Simulation summary

VCrIr6 (No. 187), Fe_Ir center (site 2 of 2), 1 out of 18
functional: r2SCAN
unit-cell parameter a: 5.388 Å
c-axis length: 4.284 Å
average distance from the dopant site to its 12 nearest neighbors: 2.642 Å
change in average atomic volume: -1.140 %

BaMg2PtSi (No. 107)
functional: r2SCAN
unit-cell parameter a: 4.572 Å
c-axis length: 11.21 Å

Y5Ru2Ga (No. 69), Cd_Ga center, 1 out of 4
functional: r2SCAN
unit-cell parameter a: 10.81 Å
lattice constant b: 10.81 Å
c-axis length: 13.48 Å
average distance from the dopant site to its 10 nearest neighbors: 3.312 Å
change in average atomic volume: 0.703 %

TiRu3Al2 (No. 123)
functional: r2SCAN
unit-cell parameter a: 3.026 Å
c-axis length: 8.956 Å

SnTe (No. 62)
functional: r2SCAN+rVV10
unit-cell parameter a: 12.32 Å
lattice constant b: 4.434 Å
c-axis length: 4.750 Å
mass per unit volume: 6.306 g/cc
⟨d_NN⟩: 2.943 Å
mean nearest-neighbour (NN) distance of tellurium for a coordination number of 3: 2.978 Å
experiment: SnTe (cubic, Fm-3m): density 6.445 g/cm³ (298 K)

In2S3 (No. 167), Ru_In center, 1 out of 12
functional: r2SCAN
unit-cell parameter a: 6.562 Å
c-axis length: 17.52 Å
average distance from the dopant site to its 6 nearest neighbors: 2.420 Å
change in average atomic volume: -2.436 %

Mn3N2 (No. 139)
functional: PBEsol
unit-cell parameter a: 2.813 Å
c-axis length: 11.57 Å
experiment: a = 2.974, c = 12.126 Å (tetragonal)

V11Cr (Cmmm)
functional: r2SCAN
unit-cell parameter a: 4.196 Å
lattice constant b: 12.61 Å
c-axis length: 5.933 Å
mass per unit volume: 6.481 g/cc
⟨d_NN⟩: 2.544 Å
shortest interatomic distance: 2.521 Å

RbTlO (C2/m)
functional: HSE06
unit-cell parameter a: 13.65 Å
lattice constant b: 3.706 Å
c-axis length: 6.480 Å
mass per unit volume: 6.467 g/cc
⟨d_NN⟩: 2.486 Å
lattice parameter β (conventional cell): 106.7 deg
experiment: a = 13.42, b = 3.676, c = 6.366 Å (on the paper's own axes)

Cu2CrS4, Au_Cu center in a sheet, 1 out of 8
functional: r2SCAN
unit-cell parameter a: 5.286 Å
vertical height h between the lowest and highest atoms: 2.721 Å
average distance from the dopant site to its 4 nearest neighbors: 2.431 Å
change in the in-plane area per atom: 1.665 %

HfTa3Si2 (No. 42)
functional: r2SCAN
unit-cell parameter a: 5.086 Å
lattice constant b: 8.894 Å
c-axis length: 8.771 Å

In2Ga4P5As (No. 156)
functional: r2SCAN
unit-cell parameter a: 3.987 Å
c-axis length: 19.59 Å

Rb2ZrClBr5 (No. 107)
functional: r2SCAN
unit-cell parameter a: 7.601 Å
c-axis length: 10.58 Å

Na2PSe3 (No. 64), N_P center, 1 out of 4
functional: PBEsol
unit-cell parameter a: 11.66 Å
lattice constant b: 13.00 Å
c-axis length: 7.775 Å
average distance from the dopant site to its 4 nearest neighbors: 1.963 Å
change in average atomic volume: -3.437 %

Mg3Pd4Al (No. 139)
functional: r2SCAN
unit-cell parameter a: 4.402 Å
c-axis length: 12.61 Å

MgPt5P (No. 123), Pb_Mg center, 1 out of 4
functional: r2SCAN
unit-cell parameter a: 3.933 Å
c-axis length: 7.005 Å
average distance from the dopant site to its 12 nearest neighbors: 2.873 Å
change in average atomic volume: 1.876 %

orthorhombic CaZrO3, Ta_Ca center, 1 out of 8
functional: r2SCAN
unit-cell parameter a: 5.761 Å
lattice constant b: 8.039 Å
c-axis length: 5.533 Å
change in average atomic volume: -0.674 %

Cd4Hg2S3Se3 (No. 25)
functional: r2SCAN
unit-cell parameter a: 4.268 Å
lattice constant b: 4.269 Å
c-axis length: 17.97 Å

CsAgPSe3 (P21/c), Ge substituting for P, 1 in 4
functional: r2SCAN
unit-cell parameter a: 6.893 Å
lattice constant b: 12.67 Å
c-axis length: 10.44 Å
average distance from the dopant site to its 4 nearest neighbors: 2.348 Å
change in average atomic volume: 1.001 %

Rb4K2Fe2O5 (No. 8), In_Fe center (site 1 of 2), 1 out of 4
functional: r2SCAN
unit-cell parameter a: 7.131 Å
lattice constant b: 11.49 Å
c-axis length: 6.996 Å
average distance from the dopant site to its 3 nearest neighbors: 2.117 Å
change in average atomic volume: 2.197 %

Ta2AlC MAX phase (P63/mmc), Pb substituting for Ta, 1 in 16
functional: r2SCAN
unit-cell parameter a: 3.089 Å
c-axis length: 14.17 Å
average distance from the dopant site to its 3 nearest neighbors: 2.690 Å
change in average atomic volume: 2.475 %

GaP (No. 136)
functional: HSE06
unit-cell parameter a: 6.666 Å
c-axis length: 3.862 Å
mass per unit volume: 3.897 g/cc
⟨d_NN⟩: 2.346 Å
shortest interatomic distance: 2.346 Å
experiment: GaP (cubic -43m, F-43m): density 4130 kg/m³

rutile SnO2 (No. 136), Cd_Sn center, 1 out of 8
functional: r2SCAN
unit-cell parameter a: 4.785 Å
c-axis length: 3.223 Å
average distance from the dopant site to its 6 nearest neighbors: 2.160 Å
change in average atomic volume: 1.742 %

Ta2SnO6 (No. 15), Ga_Sn center, 1 out of 4
functional: r2SCAN
unit-cell parameter a: 17.20 Å
lattice constant b: 4.867 Å
c-axis length: 5.547 Å
average distance from the dopant site to its 4 nearest neighbors: 2.048 Å
change in average atomic volume: -0.591 %